Computed values

monoclinic ordered NbAs₀.₂₅P₀.₇₅ (C2) (uniaxial [010] strain of +1.2%) was studied in DFT (PBE), where its calculated band gap equals 0.00 eV. rhombohedral hafnium niobium carbide (HfNb₄C₅) (R3̄m) (+2.4% biaxial strain in (0001), no Poisson relaxation) was studied in r2SCAN+rVV10, where its calculated band gap equals 0.00 eV. monoclinic ordered AlP₀.₂₅As₀.₅Sb₀.₂₅ (Pm) was studied in PBE+D3(BJ), where its calculated band gap equals 0.76 eV. orthorhombic copper tantalum sulfide (CuTaS₃) (Pnma) ((001) in-plane biaxial strain of +1%) was studied in r2SCAN0, where its calculated band gap equals 2.04 eV. As measured, CuTaS3 (Pnma) has an optical gap of 1.0 eV (roughly, at an unstated temperature, by diffuse reflectance, on a powder). An isolated sheet of TiPtS₃Se (fixed SnPtS₃Se cell) was studied in HSE03, where its calculated band gap equals 1.39 eV. monoclinic ordered In₀.₂₅Ga₀.₂₅Al₀.₅Sb (Pm) was studied in HSE06@PBE, where its calculated band gap equals 0.63 eV. Y2GeSiO7 (Cm) was studied in HSE06@PBE, where its calculated band gap equals 6.33 eV. Within r2SCAN+rVV10, Ge2Si5C5 (P3m1) (at 0.5 GPa) is found to have a calculated band gap of 0.00 eV.